Computed values

TaVO5 (space group I4mm) | DFT (PBE) | unit-cell edge length a: 5.122 Å | lattice parameter c: 9.191 Å | theoretical density: 4.295 g/cc | average nearest-neighbor distance ⟨dNN⟩: 1.809 Å | shortest Ta–X distance (X in the first shell): 1.883 Å | longest Ta bond length in the first coordination shell: 1.932 Å
orthorhombic TiGe₂O₆ (space group C222) | rigid-ion Morse (force field) | cell volume per atom: 17.8 Å³/atom
cubic Mn₈CN (space group Fm3̄m) | DFT (PBE) (remark: doubtful) | magnetic moment per atom: 0.12 μB per atom
1T-HfSe2 (space group P-3m1), +1.6% uniaxial strain along [11-20], other dimensions held | PBE+D3(BJ) | calculated band gap: 0.31 eV; vs lab value: unstrained HfSe2 (CdI2-type layered hexagonal, P-3m1): band gap 1.22 eV (single crystal, 300 K, optical absorption)
monoclinic hafnium(IV) oxide, +2% biaxial strain in the (001) plane | DFT (PBE) | orientationally averaged effective hole mass (harmonic average): 2.308 m_0 | energy relative to the unstrained structure: 11.09 meV/atom | mean in-plane stress σ∥ (positive = tensile): 7.529 GPa
trigonal Bi₇AsTe₄ (space group P3m1) | r2SCAN+rVV10 (remark: doubtful: it includes the strain energy of another functional's geometry) | formation enthalpy: -0.07 eV/atom
ilmenite-type magnesium metasilicate | DFT (PBEsol) (remark: without LO-TO splitting) | ω_max(Γ): 776 1/cm; vs lab value: highest zone-centre phonon 802 cm⁻¹ (powder, 293 K, Raman spectroscopy)
monoclinic NbTaNa₂P₄ (space group C2/m) | PET-OMat-S (machine-learned potential) | frequency of the lowest Γ-point optical mode (negative values denote imaginary frequencies): 56.68 1/cm
Mo3IrO8 (space group R-3) | HSE06 hybrid DFT | calculated band gap: 0.00 eV
trigonal AlGaIn₂N₄ (space group P3m1), P3m1 order with 40% unlike pairs | PET-OMAD-S (machine-learned potential) | cell volume per atom: 13.2 Å³/atom
orthorhombic Pd₃PbS₄ (space group Pmmm) | PET-OMat-S (machine-learned potential) | frequency of the lowest Γ-point optical mode (negative values denote imaginary frequencies): -61.02 1/cm
orthorhombic ZrSi₃O₈ (space group Cmmm) | HSE03 | calculated min. direct gap: 4.537 eV
rhombohedral V₂Te₃ (space group R3̄) | DFT-LDA | magnetic moment per atom: 0.66 μB per atom
orthorhombic BiCuS₂ (space group Pnma), +3% uniaxial strain along [100] | HSE06 hybrid DFT | calculated band gap: 1.16 eV; vs lab value: unstrained BiCuS2 (Pnma): band gap 1.65 eV (approximate value)
tetragonal FeMnMo₂ (space group P4/mmm) | DFT-LDA | density of states within about 0.2 eV of the Fermi energy: 1.291 states/eV per atom | average electron speed at the Fermi level: 2.430 10⁵ m/s | degree of spin polarisation around EF: 22.71 % | maximum atom-resolved spin moment: 1.638 Bohr magnetons
Sn₄S₃Se, sheet, +1.5% biaxial strain in its plane | HSE06@PBE | calculated band gap: 1.38 eV
orthorhombic ZnMg₃O₄ (space group Cmmm) | rigid-ion Morse (force field) | frequency of the lowest Γ-point optical mode (negative values denote imaginary frequencies): 170.2 1/cm
orthorhombic Sn₂Mg₂STe₃ (space group Pmmm) | DFT (PBEsol) | cell volume per atom: 26.6 Å³/atom
PtSnS₄, sheet, on the lattice of SnPtSe4 | DFT (PBEsol) | E_vac − E_VBM: 6.32 eV
rock-salt BaTe (space group Fm-3m), +2.4% uniaxial strain along [001], other dimensions held | DFT (PBE) | average nearest-neighbor distance ⟨dNN⟩: 3.544 Å | shortest Ba–X distance (X in the first shell): 3.544 Å | longest Ba bond length in the first coordination shell: 3.630 Å
L12 Au₃Ag, +1% biaxial strain in the (001) plane | PBE+SOC | density of states within about 0.2 eV of the Fermi energy: 0.276 states/eV per atom | average electron speed at the Fermi level: 9.295 10⁵ m/s | energy relative to the unstrained structure: 1.247 meV/atom | mean in-plane stress σ∥ (positive = tensile): 0.994 GPa
orthorhombic Sn₂Pb₂N₃F₃ (space group Pmmm) | DFT (PBE) | formation enthalpy: -0.51 eV/atom
ZnSnSeTe (space group P-6m2) | DFT-LDA (remark: doubtful: the gap is so narrow that the bands may be crossed or inverted) | calculated band gap: 0.13 eV
Co3PdSi4 (space group R3), -2% biaxial strain in the (10-10) plane | PET-OMat-S (machine-learned potential) | energy relative to the unstrained structure: 10.35 meV/atom | mean in-plane stress σ∥ (positive = tensile): -7.178 GPa